{"compound": "gaspéite (nickel(II) carbonate)", "system": "spins alternating (0001) planes", "experiment": "NiCO3 (R-3c): ordered moment 1.9 μB (for Ni, at 4.5 K, by neutron diffraction, on a powder)", "method": "WC", "largest spin moment on one atom [μB]": 1.510, "energy relative to the ferromagnetic start [meV per Ni atom]": -30.67}
{"compound": "monoclinic zinc tantalate (ZnTa2O6)", "space_group": "C2/m, No. 12", "system": "at 15 GPa", "method": "PBEsol", "lattice constant a [Å]": 9.508, "lattice constant b [Å]": 3.680, "lattice constant c [Å]": 6.206, "density [g/cm³]": 8.792, "mean distance to the nearest neighbour [Å]": 1.859, "shortest distance from Zn to its first shell of neighbours [Å]": 1.862}